Computed values

At the a calculation of effective masses (r2SCAN on HSE06's structure, without spin-orbit coupling) level, Mg2H2Se (P-3m1) shows a r2SCAN-calculated average m_h* of 0.52 m_e, a conduction-band density of states effective mass of 1.26 m_e, a m*_e along the lightest axis of 0.29 m_e, an effective electron mass m_n* in the direction of largest mass of 0.52 m_e, an energy of the next band above the CBM at the same k-point, relative to the CBM of 2.02 eV and a valence-band DOS effective mass of 0.51 m_e.
According to r2SCAN+rVV10, K3F2 (P-3m1) has a total magnetic moment per atom of 0.0 μB/atom.
At the r2SCAN+rVV10, from the Fermi surface level, Ca3Zn2Ga2 (C2/m) shows a direction-averaged plasma frequency of 2.67 eV.
At the DFT-PBEsol level, CoAsO4 (I41md) shows a ρ_calc of 6.12 g/cm³.
At the DFT-r2SCAN level, MgPd6SnB (P42/mmc) shows a total magnetic moment per atom of 0.0 μB/atom.
At the r2SCAN+rVV10 level, PbBrCl (P4/nmm) shows a ρ_calc of 5.88 g/cm³, an energy relative to competing phases of 67 meV per atom and a cohesive energy per atom of 3.18 eV/atom.
At the r2SCAN+D4 level, ordered CuI0.5Br0.5 (Pnma) shows a ρ_calc of 5.67 g/cm³ and an energy relative to competing phases of 31 meV per atom.
At the DFT-r2SCAN level, Y3Pd4Cu4Sb4 (P-43m) shows a total magnetic moment per atom of 0.0 μB/atom.
At the r2SCAN+rVV10 level, Tl2ZnI4 (P21) shows a ρ_calc of 6.02 g/cm³, an energy relative to competing phases of 1 meV per atom and a cohesive energy per atom of 2.45 eV/atom.
According to r2SCAN+rVV10, LiAgSO4 (I-4) has a ρ_calc of 4.12 g/cm³, an energy relative to competing phases of 23 meV per atom and a cohesive energy per atom of 4.27 eV/atom.
At the DFT-r2SCAN level, Sc2RuZn (Fm-3m) shows a logarithmic average phonon frequency ω_log in r2SCAN of 16.8 meV and a product λ⟨ω²⟩ of EPC constant and mean square phonon frequency of 118 meV².
According to r2SCAN+rVV10, YAgS2 (R-3m) has a ρ_calc of 5.13 g/cm³, an energy relative to competing phases of 29 meV per atom and a cohesive energy per atom of 4.96 eV/atom.
At the r2SCAN+D4, averaged at 300 K level, IBr (Cmcm) shows an average hole effective mass of 1.64 m_e.
According to DD-r2SCANH with spin-orbit coupling, CdInGaS4 (R3m) has an excess of the smallest direct bandgap over the fundamental bandgap at the DD-r2SCANH level of 0.00 eV.
According to r2SCAN+rVV10, K2TiNiH6 (P4/mmm) has a ρ_calc of 2.82 g/cm³, an energy relative to competing phases of 232 meV per atom, a cohesive energy per atom of 2.71 eV/atom and an electronic DOS g(E_F) of 0.17 per eV per atom.
At the DFT-r2SCAN level, Pt3AuB (P-62m) shows a formation energy per atom of -0.2 eV/atom.
At the DFT-r2SCAN level, ScTc2Al (Fm-3m) shows a largest local moment of 0.92 μ_B, a magnetic polarization J of 0.00 T, a magnitude of the spin polarization at the Fermi level of 0.0 % and an energy advantage of parallel spin alignment over the best alternative arrangement of -12 meV per magnetic atom.
According to DFT-r2SCAN, ScCd3 (P6_3/mmc) has an electrical resistivity due to phonon scattering at 300 K in the direction of highest conductivity, calculated with r²SCAN of 18.73 μΩ·cm, a resistivity ratio of the least conductive to the most conductive direction at the r2SCAN level of 1.02, an electrical resistivity due to phonon scattering at 77 K, calculated with Ziman's formula and the r2SCAN functional of 3.54 μΩ·cm, a phonon-limited (1/ρ)(dρ/dT) at T = 300 K from r2SCAN of 0.351 % per K, a Drude scattering time τ at 300 K of 13.0 fs and a r2SCAN plasma frequency of 4.47 eV.
At the a learned potential, on a structure that the potential relaxed and DFT didn't level, In2AlF4 (Cmce) shows a volume of the MLFF-optimized structure without DFT optimization of 15.59 Å^3/atom, a formation energy from a machine-learning potential on its own relaxed structure without DFT relaxation of -2.598 eV/atom and a ML-potential decomposition energy (negative if stable, structure relaxed by the potential and not by DFT) of 169 meV per atom.
Experiment gives KIO3 (P1) a volume of 17.78 Å³/atom (diffraction). According to DFT-r2SCAN, rhombohedral KIO3 (R3m) has a volume of 18 Å^3/atom.
At the DFT-r2SCAN level, LiMgPtSn (F-43m) shows a ρ(300 K) of 9 μΩ·cm.
According to r2SCAN+D4, HgMoO4 (Pmn2_1) has a formation energy per atom of -1.5 eV/atom.
At the DFT-r2SCAN level, ThRhSn (P-62m) shows a volume of 23 Å^3/atom.
At the DFT-r2SCAN level, LaRh4Al6 (P-6m2) shows a volume of 16 Å^3/atom.